r2SCAN+D3(BJ) gives As2SSe2 (R-3m) a lattice constant a of 3.710 Å and a unit-cell parameter c of 27.66 Å.

r²SCAN gives the (11-20) face of C40 titanium disilicide (8.6 Å thick) a density of states N(E) averaged over approximately EF ± 0.2 eV of 0.487 states/eV per atom.

HSE06 predicts that Ge_Al in LaGa2Al2 (I4/mmm) (dopant: Ge, 25%) has a density of states N(E) averaged over approximately EF ± 0.4 eV of 0.377 states/eV per atom.

r2SCAN0 predicts that Ni_Sc in wolframite-type scandium niobate (on 1 of 4 sublattice sites) (remark: doubtful: the run may have ended in a false, metastable or unconverged electronic or spin state) has a calculated largest gap near EF of 3.887 eV, a calculated energy gap between occupied and unoccupied states of 0.000 eV, a total magnetic moment per cell of 1 μB and a highest spin magnetic moment among all atomic sites of 1.454 μB. Experimentally, undoped ScNbO4 (monoclinic wolframite-type, P2/c) has a band gap of 4.8 eV (powder, UV-vis diffuse reflectance).

LDA predicts that CdHg2Se3 (Cc) has a calculated energy gap between occupied and unoccupied states of 0.000 eV.

SCAN0 predicts that Sr_Ti in LiNbO3-type magnesium metatitanate (R3c) (on 1 of 8 sublattice sites) has a calculated energy gap between occupied and unoccupied states of 3.158 eV, a total magnetic moment per cell of 2 μB and a highest spin magnetic moment among all atomic sites of 0.584 μB.

r²SCAN predicts that the (010) face of Ca3Ga2Ge4 (C2/m) (8.2 Å thick) has a mean nearest-neighbour (NN) spacing of 2.654 Å, a geometric slab thickness excluding atomic radii of 6.524 Å and a smallest interatomic separation of 2.460 Å.

PBEsol gives Y2ZnSn (P21/m) a mean atomic volume of 24.9 Å3/atom.